Calculated properties

## CaCr2O4 [Pmmn]
r2SCAN+U results
gap slope with pressure: 9.0 meV/GPa
calculated gap slope with log volume: -1.28 eV
calculated least direct gap slope with log volume: -1.39 eV
log moment slope with log volume: 0.19
hydrostatic bulk modulus: 142 GPa
measured: CaCr2O4 (Pnma): bulk modulus 183 GPa (295 K, synchrotron X-ray diffraction to 16.2 GPa)

## Tl2Fe(SO4)2·6H2O Tutton salt
r2SCAN+U results
gap slope with pressure: -12.0 meV/GPa
calculated gap slope with log volume: 0.32 eV
calculated least direct gap slope with log volume: 0.33 eV
log moment slope with log volume: 0.00
hydrostatic bulk modulus: 26.9 GPa

## Ni(SeO3)2 [P21/c]
r2SCAN+U results
gap slope with pressure: 9.9 meV/GPa
calculated gap slope with log volume: -0.44 eV
calculated least direct gap slope with log volume: -0.91 eV
hydrostatic bulk modulus: 45.1 GPa

## Ca2CoWO6 [P21/c]
r2SCAN+U results
gap slope with pressure: -20.7 meV/GPa
calculated gap slope with log volume: 3.22 eV
calculated least direct gap slope with log volume: 2.75 eV
log moment slope with log volume: 0.02
hydrostatic bulk modulus: 156 GPa